Calculated properties

Formula & Space group & System & Theory & Calculated band gap [eV] & measured \\
\hline
TiSnS4 & - & sheet & HSE06 hybrid DFT & 0.8 & - \\
TaS2 & No. 166 & freestanding sheet, N = 4 layers & r2SCAN+D3(BJ) & 0.0 & - \\
cubic Na2S & - & (110) surface plane, t_film = 9.3 Å & HSE06@PBE & 3.2 & - \\
GaBN2 & No. 160 & (11-20) surface plane, t_film = 7.2 Å & HSE06@PBE & 3.1 & - \\
cubic BN & - & (110) surface plane, t_film = 6.4 Å & HSE06@PBE & 3.7 & bulk BN (cubic, F-43m): band gap 6.4 eV \\
AuTlI4 & P21/c & sheet, 1 layer & rev-vdW-DF2 & 0.7 & - \\
K2SiO3 & Cmcm & - & HSE06@PBE & 6.0 & - \\
TlGaSe2 & No. 140 & - & HSE06@PBE & 1.0 & TlGaSe2 (monoclinic, C2/c): band gap 1.95 eV (indirect) \\
In5AlN6 & No. 115 & - & DFT (PBEsol) & 0.0 & - \\
Nb2CN & No. 166 & (10-10) surface plane, t_film = 5.4 Å & DFT-LDA & 0.0 & - \\
orthorhombic tridymite (SiO2) & C2221 & (110) surface, 13.2 Å film & HSEsol & 3.1 & bulk SiO2 (amorphous, fused silica): band gap 9.0 eV (298 K) \\
Ag2NiSn & No. 129 & (100) surface plane, t_film = 4.2 Å & DFT (PBEsol) & 0.0 & - \\
MoRu & P-6m2 & (11-20) surface, 8.2 Å film & r2SCAN+SOC & 0.0 & bulk Mo0.5Ru0.5 (alloy): band gap 0 eV (a metal, no gap) \\
Cs2HF & R-3m & (11-20) surface, 4.3 Å film & HSE06@PBE & 3.2 & - \\
ZrVC2 & No. 166 & - & DFT (PBEsol) & 0.0 & - \\
H2NiO2 & P-3m1 & sheet, 1 layer & r2SCAN+rVV10 & 1.8 & bulk H2NiO2 (P-3m1): band gap 3.5 eV (powder, UV-Vis diffuse reflectance edge) \\
CoNi2Cu3 & No. 47 & - & DFT (PBE) & 0.0 & - \\
PbCdSSe & No. 160 & - & HSE06@PBE & 1.1 & - \\
Al3BAs4 & No. 160 & (11-20) surface plane, t_film = 7.7 Å & HSE06 hybrid DFT & 1.5 & - \\
NbSeSBr2 & No. 2 & freestanding sheet, N = 2 layers & DFT-LDA & 1.3 & - \\
LaYO3 & P3m1 & (11-20) surface, 3.8 Å film & BLYP & 2.9 & - \\
wurtzite AlN & No. 186 & (11-20) surface plane, t_film = 4.7 Å & PBE0@PBE & 3.9 & bulk AlN (wurtzite, P63mc): band gap 6.02 eV (298 K) \\
wurtzite CdTe & No. 186 & (10-10) surface plane, t_film = 16.2 Å & r2SCAN meta-GGA & 1.6 & CdTe (P63mc): band gap 1.47 eV (film, UV-Vis absorption) \\
KAlF4 & - & (100) film, about 7 Å thick (on the ordered crystal's own axes), with H for the outermost F & PBE+D4 & 5.6 & - \\